compound; symmetry; system; method; remark; result; experimental value
Al2As2InSb; I-4m2, tetragonal; -; DFT (PBEsol); -; mean electron mass 0.07 electron masses; -
L10 AgPd; -; -; DFT (r2SCAN); -; "resistivity from phonons at 300 K (in the basal plane) 2.090 μΩ cm; resistivity from phonons at 300 K (along c) 2.001 μΩ cm; electron-phonon coupling constant λ 0.109; electrons' mean free path at 300 K 54.83 nm"; -
barium sulfide; Fm-3m, cubic; on the lattice of SrS; DFT (PBEsol); -; "mean distance to the nearest neighbour 2.984 Å; mean distance from the Ba site to its 6 nearest neighbours 2.984 Å"; -
wurtzite gallium nitride; P63mc, hexagonal; +0.8% biaxial strain in the (11-20) plane; DFT (PBEsol); doubtful; strain normal to the (11-20) plane -0.504 %; -
GeSiC2; P-4m2; -; DFT (LDA); without LO-TO splitting; top optical phonon 799 cm⁻¹; -
CuAl2-type NiTa2; -; -; DFT (PBEsol); -; resistivity at 300 K 46.1 μΩ cm; -
2H delafossite copper gallium oxide; -; -; DFT (PBEsol); -; theoretical smallest direct gap 1.649 eV; CuGaO2 (Pna21): band gap = 1.47 eV (powder, diffuse reflectance absorption edge)
rock-salt scandium monoselenide; Fm-3m, cubic; -; r²SCAN+rVV10; -; energy of formation -1.83 eV per atom; -
rock-salt PbTe; Fm-3m; -; DFT (PBEsol); -; "mean lattice thermal conductivity at 300 K 2.551 W/(m K); mean lattice thermal conductivity at 300 K with a single isotope of each element 2.562 W/(m K)"; thermal conductivity = 2.3 W/(m K) (altaite, 298 K)
NaCl-type cesium iodide; -; -; DFT (PBEsol); -; mean electron mass 0.33 electron masses; CsI (CsCl type, Pm-3m): electron mass = 0.96 m_e (polaron mass)
Ta2Nb3; R-3m; on the lattice of Ta2Mo3; DFT (r2SCAN); -; resistivity times mean free path, ρλ (along c) 5.368 10⁻¹⁶ Ω m²; -
BeZn2S2Se; P3m1; -1.5% biaxial strain in the (0001) plane; DFT (PBEsol); -; volume 18.2 Å³ per atom; -
ordered Cd0.5Zn0.5S; P63mc, hexagonal; -; DFT (PBEsol); -; hole mass (harmonic mean over directions) 0.371 m_e; -
antifluorite sodium selenide; Fm-3m, cubic; -; DFT (PBE); -; theoretical band gap 2.12 eV; -
NNbZr; P3m1, trigonal; -; DFT (r2SCAN); -; resistivity at 300 K 30.1 μΩ cm; -
cubic boron arsenide; F-43m, cubic; -; GW (G₀W₀@PBE); -; theoretical band gap 1.78 eV; band gap = 1.82 eV (cubic (zinc blende), single crystal, 300 K, UV-visible absorption)